Computed values

formula  symmetry  theory  finite-temperature volume V at room temperature (r²SCAN+U, vibrations included) [A^3/atom]  expt.
delafossite CuScO₂  R3̄m, #166  r²SCAN+U, at 300 K with vibrations  12.85  volume = 12.75 Å³/atom (diffraction)